DFT results

Q: What does r2SCAN+rVV10 give for PdK2Te2 in Immm?
A: The density is 4.58 g/cm³, the energy above competing phases is -36 meV/atom and the cohesive energy is 3.19 eV/atom.

Q: What does r2SCAN+rVV10 give for Ba2InNbO6 in Fm-3m?
A: The formation energy is -2.98 eV/atom.

Task: estimate the PET-MAD (on structures that it relaxed, not DFT) result for the (100) surface plane of WTi3C4 in Pm-3m.
Answer: barrier to splitting gaseous H2 by a learned potential, which relaxed the structures 0.67 eV

Q: What does r2SCAN+rVV10 give for MgBiLiCl6 in R3?
A: The density is 3.45 g/cm³, the energy above competing phases is 13 meV/atom and the cohesive energy is 3.29 eV/atom.

Q: What does HSE06 hybrid DFT give for beta-AlGaO3?
A: The calculated least direct gap is 5.20 eV.
In the lab, AlGaO3 (alloy, R-3c) shows a band gap of 6.45 eV (film, XPS energy-loss onset).

Q: What does r2SCAN+rVV10 give for the (001) surface plane of Th3SbO5 in P4/nmm?
A: The work function is 5.73 eV.

Task: estimate the VASP (r2SCAN) result for Si-doped GaAs (4×10¹⁴ cm⁻³) under +0.3% strain.
Answer: binding energy 25.6 meV, rms radius 3.83 nm and freeze-out temperature 49.5 K

Task: estimate the r2SCAN meta-GGA result for ordered CrAs0.5P0.5 in Pmma.
Answer: volume 15.6 Å³/atom

Q: What does HSE06 hybrid DFT give for AlTlS2 in C2/m?
A: The net magnetic moment is 0.00 μB/atom.

Q: What does r2SCAN meta-GGA give for NiScAs in Pnma?
A: The density is 6.52 g/cm³, the energy above competing phases is -28 meV/atom, the cohesive energy is 4.94 eV/atom and the states at Fermi level is 0.05 per eV per atom.

Q: What does r2SCAN+rVV10 give for CdI2-type FeBr2 in P-3m1?
A: The exfoliation energy is 13.8 meV/Å².

Task: estimate the r2SCAN+rVV10 result for SnAuLu in F-43m.
Answer: density 11.48 g/cm³, energy above competing phases -151 meV/atom and cohesive energy 4.85 eV/atom

Task: estimate the r2SCAN+rVV10 result for the (110) surface plane of La2P in Fm-3m.
Answer: surface energy 1.05 J/m2

Task: estimate the r2SCAN+rVV10 result for the (210) surface of antiperovskite Sc3InB in Pm-3m.
Answer: surface energy 1.72 J/m2

Q: What does optB86b-vdW give for PtLa3TeI2 in R3m?
A: The volume is 34.6 Å³/atom.

Task: estimate the r2SCAN meta-GGA result for the neutral v(O) defect in TaO5As in Pnma (O-rich).
Answer: formation energy 2.27 eV